Compound	Space group	System	Functional	Remark	Result	observed
Au₂Lu	P6/mmm	-	rev-vdW-DF2	-	density of states within about 0.4 eV of the Fermi level 0.558 states/eV per atom	-
L12 Co₃Ti	-	+1.6% [111] uniaxial strain	r2SCAN	doubtful	volume 12 Å³/atom	unstrained Co3Ti (Pm-3m): volume = 11.80 Å³/atom (diffraction)
ordered In₀.₆Al₀.₄P₀.₆Sb₀.₄	Imm2	-1% [100] uniaxial strain	r2SCAN	-	hole mass (harmonic mean over directions) 0.202 m_e; energy relative to the unstrained cell 0.791 meV/atom; uniaxial stress, positive in tension -0.943 GPa	-
BiGa₂O₈Ta	Cmmm	pressurized to 6 GPa	PET-OMat-S (machine-learned potential)	-	volume 11 Å³/atom	-
PtMoO4	Pnc2	-	MS-PBEl	doubtful: the average over energy may be far from the value at the Fermi level itself, and can even change the other way	density of states within about 0.4 eV of the Fermi level 0.324 states/eV per atom	-
Na₄O₅U	I4/m	uniaxial [001] strain of +2.25%, laterally clamped	HSE06	-	computed smallest direct gap 4.173 eV	-
InLiSe₃Zn	Cm	-	PBEsol	-	bulk modulus 41 GPa	-
H₆PbSr	R-3	-	LDA	doubtful; without LO-TO splitting	highest zone-center phonon 1268 cm-1	-
Ag₆MnNi₅	Immm	-	SevenNet-0 (machine-learned potential)	without LO-TO splitting	highest zone-center phonon 207 cm-1	-
GaNiSe₂	P-4m2	pressurized to 3 GPa	PBEsol	-	volume 20 Å³/atom	-
CdMg₅S₂Se₄	P1	-	mBJ	-	electron effective mass 0.29 m_e	-
ordered In₀.₇₅Ga₀.₂₅P	I-42m	cell parameters taken from In₃GaAs₄	PBEsol	-	elastic constant C44 41.09 GPa; Poisson's ratio (Hill average) 0.176; longitudinal speed of sound in a polycrystal 4.505 km/s; transverse speed of sound in a polycrystal 2.824 km/s; elastic Debye temperature 309.6 K	-
LuOSn	P4/nmm	-	PBEsol	-	density of states within about 0.2 eV of the Fermi level 0.195 states/eV per atom	-
PdNi	Cmcm	spins ferromagnetic	LDA	-	density of states within about 0.4 eV of the Fermi level 1.646 states/eV per atom; spin polarisation near the Fermi level -58.37 %; largest spin moment on one atom 0.820 μB	-
Mn2SSe2	R-3m	-	rev-vdW-DF2	-	lattice constant a 3.499 Å; lattice constant c 26.00 Å; density 5.418 g/cm³; mean distance to the nearest neighbour 2.480 Å	-
ordered In₀.₇₅Ga₀.₂₅As₀.₅Sb₀.₅	Amm2	(010) biaxial strain, ε = +1%	PET-OMat-S (machine-learned potential)	-	volume 32 Å³/atom	-